First-principles data

With DFT-HSE06, we obtain for MoSb14O24 (P1) a V/N of 19.5 Å^3/atom. With r2SCAN+rVV10, we obtain for SnCu2Tl2Te4 (Fmm2) a V/N of 28.2 Å^3/atom. Calculations on zinc diarsenide (P2_1/c) with DFT-r2SCAN yield a V/N of 23.3 Å^3/atom. In experiments on it, the volume is 23.29 Å³/atom (diffraction). With DFT-r2SCAN, we obtain for MoHf3N6 (Cmc2_1) a V/N of 12.1 Å^3/atom. Calculations on barium bismuth niobate (Fmm2) with DFT-HSE06 yield a V/N of 14.5 Å^3/atom. Calculations on SnSb2Te3 (P3m1) with DFT-r2SCAN yield a V/N of 33.1 Å^3/atom. With r2SCAN+U, we obtain for Na3NiO3 (P-1) a V/N of 13.5 Å^3/atom. With r2SCAN+rVV10, we obtain for rhombohedral barium cerate (R-3c) a V/N of 17.0 Å^3/atom. Experimentally, BaCeO3 (R-3c) has a volume of 17.32 Å³/atom (diffraction). With r2SCAN+rVV10, we obtain for RbPtAg (Aem2) a V/N of 25.3 Å^3/atom. With r2SCANh, we obtain for Zn2SiS4 (I-42m) a V/N of 20.7 Å^3/atom. With DFT-r2SCAN, we obtain for Ca3SbBO3 (P6_3/mmc) a V/N of 18.2 Å^3/atom. With DFT-r2SCAN, we obtain for Y2CoRu3Si4 (P-4m2) a V/N of 16.1 Å^3/atom. With DFT-r2SCAN, we obtain for NaZnSO4F (C2/c) a V/N of 11.6 Å^3/atom. With DFT-r2SCAN, we obtain for Ga9Co3Sm2 (Cmcm) a V/N of 15.7 Å^3/atom. Calculations on silver(III) oxide (Fdd2) with DFT-HSE06 yield a V/N of 12.7 Å^3/atom. In experiments on it, the volume is 12.36 Å³/atom (diffraction). Calculations on Lu2BaO4 (Pnma) with PBE0 yield a V/N of 14.9 Å^3/atom. Calculations on In2SrP2 (P6_3/mmc) with DFT-r2SCAN yield a V/N of 26.4 Å^3/atom. Experimentally, In2SrP2 (P63/mmc) has a volume of 25.86 Å³/atom (90 K, diffraction). With DFT-PBEsol, we obtain for Ti4LiN5 (I4/m) a V/N of 9.1 Å^3/atom. With DFT-r2SCAN, we obtain for Pb4AuRb3 (Pmmn) a V/N of 41.5 Å^3/atom. Calculations on Ag2TeI4 (C2/m) with r2SCAN+rVV10 yield a V/N of 37.1 Å^3/atom. Calculations on MoScO2 (C2/c) with r2SCAN+U yield a V/N of 14.0 Å^3/atom. With r2SCAN+U, we obtain for monoclinic copper(II) fluoride a V/N of 11.4 Å^3/atom. Experiment gives it a volume of 11.57 Å³/atom (diffraction). Calculations on Bi3ScS6 (R-3) with DFT-r2SCAN yield a V/N of 26.5 Å^3/atom. Calculations on Sn2ZnTm (P4/nmm) with DFT-r2SCAN yield a V/N of 22.5 Å^3/atom. Calculations on KGdS2 (R-3m) with r2SCAN+rVV10 yield a V/N of 26.1 Å^3/atom. When it is measured, the volume is 26.20 Å³/atom (303 K, diffraction). With HSE06+D3, we obtain for scheelite-type calcium selenate a V/N of 12.1 Å^3/atom. With DFT-r2SCAN, we obtain for Ga4Ta2Y (I4/mmm) a V/N of 17.8 Å^3/atom. Calculations on Y3O (R-3c) with r2SCAN+rVV10 yield a V/N of 23.1 Å^3/atom. With DFT-HSE06, we obtain for SrZn2As2O8 (P2_1/c) a V/N of 15.2 Å^3/atom. When SrZn2As2O8 (P21/c) is measured, the volume is 14.89 Å³/atom (diffraction). Calculations on Sm6SbO12 (R-3) with DFT-r2SCAN yield a V/N of 14.6 Å^3/atom. Calculations on Mn2InW3Se8 (Cm) with DFT-r2SCAN yield a V/N of 22.1 Å^3/atom. With r2SCAN+U, we obtain for Mn3Ni2O8 (R-3m) a V/N of 10.7 Å^3/atom.